DFT results

According to AM05, wurtzite indium antimonide (remark: doubtful) has a modulus of rigidity (Hill average) of 19.32 GPa, a Hill Young's modulus EH of 50.14 GPa, an elastic stiffness coefficient c11 of 69.01 GPa, an elastic stiffness coefficient c12 of 33.12 GPa, an elastic stiffness coefficient c13 of 21.64 GPa and an elastic stiffness coefficient c33 of 81.64 GPa. In experiments on InSb (F-43m), the shear modulus is 22.1 GPa (isotropic average of measured elastic constants). In experiments on InSb (zincblende, F-43m), the Young's modulus is 61.9 GPa (isotropic polycrystal average).